DFT results

Within PBE, tantalum nickel carbide (Ta6Ni6C) (Fd-3m, no. 227) is found to have a lattice constant a of 11.19 Å.

marcasite-type ruthenium diarsenide (Pnnm, no. 58) (biaxially strained by +1% in the (001) plane) was studied in PBE, where its lattice constant a equals 5.540 Å, its lattice constant b equals 6.304 Å, its lattice constant c equals 2.995 Å, its density equals 7.968 g/cm³, its mean distance to the nearest neighbour equals 2.489 Å and its shortest distance from Ru to its first shell of neighbours equals 2.489 Å. In the lab, RuAs2 (Pnnm) shows a = 5.428, b = 6.183, c = 2.969 Å (diffraction, on the paper's own axes). In the lab, unstrained RuAs2 (loellingite, Pnnm) shows a density of 8.364 g/cm³ (298 K).

Within r2SCAN, barium titanium germanide (BaTiGe) (P4/nmm, no. 129) is found to have a lattice constant a of 4.303 Å, a lattice constant c of 10.57 Å, a density of 4.373 g/cm³, a mean distance to the nearest neighbour of 2.897 Å, a shortest distance from Ti to its first shell of neighbours of 2.616 Å and a longest distance from Ti to its first shell of neighbours of 2.616 Å.

Within PBEsol, BiLi2SbO6 (R3, no. 146) is found to have a lattice constant a of 5.352 Å, a lattice constant c of 14.40 Å, a density of 6.144 g/cm³, a mean distance to the nearest neighbour of 2.034 Å, a shortest distance from O to its first shell of neighbours of 1.990 Å and a longest distance from O to its first shell of neighbours of 2.363 Å.